Calculated properties

| Compound | Space group | System | Method | Remark | Result | observed |
|---|---|---|---|---|---|---|
| rhombohedral Bi2GaAlO6 | R3, #146 | Sn incorporated on the Bi sublattice (site 1 of 2), 1 in 8 | PBE0+D3(BJ)-ATM | doubtful | theoretical largest energy gap near the Fermi level 2.112 eV | - |
| monoclinic GaAl7N8 | Cm, #8 | neutral missing Al atom (site 6 of 7), 32-atom cell | HSE06 | doubtful: the moment doesn't fit the electron count, so bands are partly filled on this k-mesh | theoretical largest energy gap near the Fermi level 2.211 eV; theoretical occupied-unoccupied gap 0.000 eV; total magnetization of the cell 2 μ_B; max. atomic spin moment ms 0.528 μ_B | - |
| In3Ga4As7 | Cm | - | HSE06 | - | theoretical largest energy gap near the Fermi level 0.281 eV; theoretical occupied-unoccupied gap 0.281 eV | - |
| monoclinic Sn2GeSiO8 | Pm, #6 | Al incorporated on the Sn sublattice (site 2 of 2), 12.5% Al | vdW-DF-cx | - | theoretical largest energy gap near the Fermi level 1.267 eV; theoretical occupied-unoccupied gap 0.000 eV | - |
| CuPt-ordered GaAlAs2 | - | Mg incorporated on the Al sublattice, 1 in 7 | PW91 | - | theoretical largest energy gap near the Fermi level 0.874 eV; theoretical occupied-unoccupied gap 0.000 eV | - |
| HfGeSi4N8 | I-4 | - | PBE0 | - | theoretical largest energy gap near the Fermi level 4.610 eV; theoretical occupied-unoccupied gap 4.610 eV | - |
| rhombohedral NaLiNb2O6 | R3, #146 | F incorporated on the O sublattice (site 1 of 2), 1 in 24 | PBEsol0 | - | theoretical largest energy gap near the Fermi level 4.492 eV; theoretical occupied-unoccupied gap 1.522 eV; total magnetization of the cell 1 μ_B; max. atomic spin moment ms 0.204 μ_B | - |
| trigonal Sc3AlIn2N6 | P31m, #157 | - | HSE06 | - | theoretical largest energy gap near the Fermi level 2.711 eV; theoretical occupied-unoccupied gap 2.711 eV | - |
| hexagonal WO3 | P6/mmm | Ta substituting for W, 16.7% Ta | PBE | - | theoretical largest energy gap near the Fermi level 0.708 eV; theoretical occupied-unoccupied gap 0.000 eV | WO3 (hexagonal, P6/mmm): band gap = 2.74 eV (nanostructure, UV-vis diffuse reflectance) |
| trigonal InAlP2 | P3m1, #156 | C incorporated on the P sublattice (next to 1 Al and 3 In), 1 in 18 | PW91 | - | theoretical largest energy gap near the Fermi level 1.467 eV; theoretical occupied-unoccupied gap 0.000 eV | Al0.5In0.5P (alloy, F-43m): smallest direct gap = 2.61 eV (film, 6e+17 carriers per cm³, p-type cladding layer in laser structure, photoreflectance) |
| orthorhombic GeSi2N4 | Imma, #74 | S incorporated on the N sublattice (next to 1 Ge and 3 Si), 1 in 16 | r2SCAN | - | theoretical largest energy gap near the Fermi level 1.524 eV; theoretical occupied-unoccupied gap 0.000 eV | - |
| alpha-Bi2SeO5 | Aem2 | - | HSE06 | - | theoretical largest energy gap near the Fermi level 3.935 eV; theoretical occupied-unoccupied gap 3.935 eV | - |
| trigonal ZnCd5Te6 | P31m, #157 | neutral missing Te atom (site 1 of 3), 36-atom cell | HSE06@PBE | - | theoretical largest energy gap near the Fermi level 1.917 eV; theoretical occupied-unoccupied gap 1.917 eV | - |
| monoclinic Cd2SiMoO7 | Cm, #8 | neutral missing O atom (site 4 of 5), 33-atom cell | HSE06@PBE | - | theoretical largest energy gap near the Fermi level 2.126 eV; theoretical occupied-unoccupied gap 1.872 eV | - |
| trigonal ScGa2AlN4 | P3m1, #156 | - | HSE06 | - | theoretical largest energy gap near the Fermi level 3.576 eV; theoretical occupied-unoccupied gap 3.576 eV | - |
| monoclinic SnSi5Ge6 | Pm, #6 | - | r2SCAN | - | theoretical largest energy gap near the Fermi level 0.498 eV; theoretical occupied-unoccupied gap 0.498 eV | - |
| wurtzite MgO | P63mc | - | mBJ | - | theoretical largest energy gap near the Fermi level 5.710 eV; theoretical occupied-unoccupied gap 5.710 eV | MgO (Fm-3m): band gap = 7.77 eV |
| tetragonal PZT 50/50 (Pb2ZrTiO6) | P4mm, #99 | Hf incorporated on the Zr sublattice, 1 in 4 | revPBE | - | theoretical largest energy gap near the Fermi level 2.453 eV; theoretical occupied-unoccupied gap 2.453 eV | - |
| triclinic GaAl5As4Sb2 | P1, #1 | Si incorporated on the Al sublattice (site 3 of 5), 1 in 10 | PBE | - | theoretical largest energy gap near the Fermi level 0.267 eV; theoretical occupied-unoccupied gap 0.000 eV | - |
| monoclinic Ga2Al3P5 | Cm, #8 | Zn incorporated on the Al sublattice (site 1 of 3), 16.7% Zn | PBEsol | doubtful: the cells may differ in a second way, such as a distortion that only some of them made, so their differences needn't come from the stated change | theoretical largest energy gap near the Fermi level 1.387 eV | - |
| rhombohedral MgScAlO4 | R3m, #160 | Ge incorporated on the Al sublattice, under +0.5% of biaxial strain in the (0001) plane (on the ordered crystal's own axes), 1 in 4 | PBEsol | - | theoretical largest energy gap near the Fermi level 2.421 eV; theoretical occupied-unoccupied gap 0.000 eV | - |
| hexagonal WMoSe4 | P-6m2, #187 | neutral missing Se atom (next to 3 Mo), under -1.2% of biaxial strain in the (0001) plane, 24-atom cell | PBE | - | theoretical largest energy gap near the Fermi level 0.279 eV; theoretical occupied-unoccupied gap 0.279 eV | Mo0.5W0.5Se2 (monolayer, P63/mmc): optical gap = 1.57 eV (monolayer, 300 K, photoluminescence) |
| rhombohedral IGZO (InGaZnO4) | R3m, #160 | neutral missing In atom, 28-atom cell | HSEsol | - | theoretical largest energy gap near the Fermi level 1.625 eV; theoretical occupied-unoccupied gap 0.000 eV; total magnetization of the cell 3 μ_B; max. atomic spin moment ms 0.535 μ_B | undoped InGaZnO4 (R-3m): band gap = 3.27 eV (powder, optical gap) |
| zinc blende SiGe | F-43m, #216 | Bi incorporated on the Ge sublattice, 1 in 16 | HSE06 | - | theoretical largest energy gap near the Fermi level 0.765 eV; theoretical occupied-unoccupied gap 0.000 eV | Si0.5Ge0.5 (alloy, amorphous): optical gap = 1.43 eV (film, hydrogenated a-Si,Ge:H, about 50 at.% Ge, magnetron sputtered, Tauc plot) |
| orthorhombic titanium dioxide (TiO2) | Pnma, #62 | - | HSEsol | - | theoretical largest energy gap near the Fermi level 4.448 eV; theoretical occupied-unoccupied gap 4.448 eV | TiO2 (TiO2(B)): band gap = 3.0 eV (n-type) |
| 2H-molybdenum disulfide | P63/mmc, #194 | Sb incorporated on the Mo sublattice, 12.5% Sb | HSE06 | - | theoretical largest energy gap near the Fermi level 0.293 eV; theoretical occupied-unoccupied gap 0.000 eV | - |
| monoclinic AlInGa4P4As2 | Cm, #8 | Si incorporated on the P sublattice (next to 1 Al and 3 Ga), 1 in 12 | PBEsol | - | theoretical largest energy gap near the Fermi level 1.143 eV; theoretical occupied-unoccupied gap 0.000 eV | - |
| trigonal Mg2ZnO3 | P-3m1, #164 | - | r2SCAN | - | theoretical largest energy gap near the Fermi level 3.610 eV; theoretical occupied-unoccupied gap 3.610 eV | - |
| monoclinic Li5PCl2 | P2/m, #10 | Mg incorporated on the Li sublattice (site 4 of 5), 1 in 20 | r2SCAN | - | theoretical largest energy gap near the Fermi level 0.901 eV; theoretical occupied-unoccupied gap 0.460 eV | - |
| BiSbSe2Te | - | P substituting for Te in a sheet, 1 in 7 | HSE06 | - | theoretical largest energy gap near the Fermi level 0.985 eV; max. atomic spin moment ms 0.064 μ_B | - |
| orthorhombic BC2N | P2221, #17 | under -0.8% of biaxial strain in the (010) plane | PBE0@PBE | - | theoretical largest energy gap near the Fermi level 4.070 eV; theoretical occupied-unoccupied gap 4.070 eV | unstrained BC2N (phase not stated): band gap = 2.0 eV |
| rutile tin dioxide | P42/mnm, #136 | under +3% of biaxial strain in the (001) plane | r2SCAN | - | theoretical largest energy gap near the Fermi level 1.100 eV; theoretical occupied-unoccupied gap 1.100 eV | unstrained SnO2 (rutile, P42/mnm): band gap = 3.7 eV |